DFT results

formula; space group; case; functional; remark; volume [Å³/atom]; lab value
BaZn2Al3; P6/mmm, no. 191; -; BLYP; -; 23; -
Al3Ni2; Immm; -; PET-MAD-S 1.6 (machine-learned potential); -; 13; -
Ti4Ru3Cu; Pmmm, no. 47; -; r²SCAN; -; 14; -
YScCu2Ga2; P-3m1; -; r2SCAN+SOC; -; 18; -
ScInGa2N4; R-3m; -2.4% biaxial strain in the (0001) plane; PET-OMAD-S (machine-learned potential); -; 10; -
ZrRuFeSn; F-43m, no. 216; +0.8% uniaxial strain along [110]; r²SCAN; -; 16; -
Bi2Te5; C2/m, no. 12; -; LDA; -; 33; -
β-BiTaO4; -; -; r²SCAN; -; 14; BiTaO4 (Pnna): volume = 13.72 Å³/atom (diffraction)
Sr2In3Sn; Cm; -; PET-OMAD-S (machine-learned potential); -; 29; -
BaSrIrNiO6; F-43m, no. 216; -; HSE06; -; 13; -
tetragonal SiS2; -; -0.8% biaxial strain in the (100) plane; GGA-PBEsol; -; 21; unstrained SiS2 (I-42d): volume = 21.34 Å³/atom (diffraction)
Mo3S3Se2Te; P3m1, no. 156; -; BEEF-vdW; -; 22; -
Ge7S3Se4; R3m, no. 160; -; GGA-PBEsol; -; 21; -
NaTlFe2S4; C2, no. 5; -; PET-OMat-S (machine-learned potential); -; 22; -
HfIrCu; Cmcm; -1.6% biaxial strain in the (010) plane; GGA-PBEsol; -; 16; -
breithauptite (NiSb); P6_3/mmc, no. 194; -; MS2; -; 17; volume = 17.28 Å³/atom (diffraction)
PdIn; R-3m; -; MS-B86bl; -; 17; -
NbO; Pm-3m, no. 221; +1% biaxial strain in the (110) plane; r²SCAN; -; 13; unstrained NbO (Pm-3m): volume = 12.44 Å³/atom (diffraction)
Pb3CdSeTe3; Amm2, no. 38; -; HSE06; -; 33; -
V2Ni2PtPd; Pmm2; -; AM05; -; 13; -
TaMo2N; Cmmm, no. 65; -; GGA-PBEsol; -; 14; -
Ti2RuAl3; P3m1, no. 156; -; r²SCAN; -; 16; -
Bi2O2S; Pnnm, no. 58; -; GGA-PBEsol; -; 17; -
Ti3Ir2PtAl3; P-62m, no. 189; -; TM; -; 15; -
PdNiGaAl; P4mm, no. 99; -; HSE06; -; 13; -
AuCd5; P-62m, no. 189; -; PET-OMat-S (machine-learned potential); doubtful: it relaxed to a cell whose proportions differ from the given one's by over 8%; 22; -
NiCu2Ag2; Cm, no. 8; -; r²SCAN; -; 14; -
Zr2Ti2PbSb; I4mm, no. 107; -; HSE06; -; 21; -
ZrMoN; P4/nmm, no. 129; -; HSE06; -; 13; -
InGa5BSb7; R3m, no. 160; -; r2SCAN+rVV10+SOC; -; 28; -
Cu3Ti-type Cu3Sn; -; -3.6% biaxial strain in the (010) plane; MACE-MPA-0 (machine-learned potential); -; 14; unstrained Cu3Sn (Pmmn): volume = 14.05 Å³/atom (diffraction)
Pb2CdSn3Te6; C2/m, no. 12; -; LDA; -; 31; -